Formula; Symmetry; Case; Theory; Result; lab value
Ca2SnO4; Pbam; -1.5% biaxial strain in the (001) plane; DFT-HSE06; "lattice constant a 5.660 Å; length of lattice vector b 9.610 Å; lattice constant c 3.296 Å; ρ 4.870 g/cc; average nearest-neighbour interatomic distance 2.138 Å; minimum first-shell distance around Ca 2.327 Å"; Ca2SnO4 (orthorhombic Pb2PtO4-type, Pbam): a = 5.75, b = 9.699, c = 3.266 Å (powder XRD, on the paper's own axes)
NaSmSe2; R-3m, No. 166; -; DFT-PBEsol; "lattice constant a 4.207 Å; lattice constant c 20.40 Å; ρ 5.279 g/cc; average nearest-neighbour interatomic distance 2.932 Å"; a = 4.202, c = 20.8 Å (NaFeO2 type)